Simulation summary

PET-MAD-S 1.6+D3(BJ) (machine-learned potential) predicts that PoTeSe4 [P2/m, #10] (shear strain of +5.4% between the [100] and [010] directions) (remark: without LO-TO splitting) has a highest zone-center phonon frequency of 224 cm⁻¹.

PBEsol predicts that AuAg2MnS4 [I-42m, #121] (under biaxial strain of +1% in the (001) plane) (remark: without LO-TO splitting) has a highest zone-center phonon frequency of 399 cm⁻¹.

r²SCAN gives RhLa2 [Fm-3m, #225] (remark: without LO-TO splitting) a highest zone-center phonon frequency of 95 cm⁻¹.

MACE-MPA-0 (machine-learned potential) gives Mo3Nb2Ti [Cmm2, #35] (+3.6% biaxial (100) strain at constant perpendicular cell length) (remark: without LO-TO splitting) a highest zone-center phonon frequency of 187 cm⁻¹.

r²SCAN predicts that MoPt2Au [P4/mmm] (remark: without LO-TO splitting) has a highest zone-center phonon frequency of 228 cm⁻¹.

PET-OMAD-S (machine-learned potential) gives Al2Ga4BAs7 [R3m, #160] (remark: without LO-TO splitting) a highest zone-center phonon frequency of 620 cm⁻¹.

PBEsol gives Rb2TlGaSe6 [Cm] (remark: doubtful: differences from other cells or methods may come from unequal k-meshes, smearings or other settings; without LO-TO splitting) a highest zone-center phonon frequency of 183 cm⁻¹.

rVV10 gives W2MoS6 [Cm] (-1.2% biaxial strain in the (001) plane) (remark: without LO-TO splitting) a highest zone-center phonon frequency of 429 cm⁻¹.

PET-OMat-S (machine-learned potential) predicts that Ru4ZrMg [F-43m, #216] (using the MgZrCo4 cell parameters) (remark: without LO-TO splitting) has a highest zone-center phonon frequency of 469 cm⁻¹.

PBEsol predicts that ScLaS2 [R-3m, #166] (remark: without LO-TO splitting) has a highest zone-center phonon frequency of 300 cm⁻¹.

PBEsol predicts that Bi2Mn [Pnnm, #58] (using the MnSb2 cell parameters) (remark: without LO-TO splitting) has a highest zone-center phonon frequency of 316 cm⁻¹.

r²SCAN predicts that zinc-blende HgSe [F-43m] (-0.5% uniaxial strain along [111]) (remark: without LO-TO splitting) has a highest zone-center phonon frequency of 116 cm⁻¹. In the lab, unstrained HgSe (F-43m) shows a highest zone-centre phonon of 133 cm⁻¹ (90 K, Raman scattering).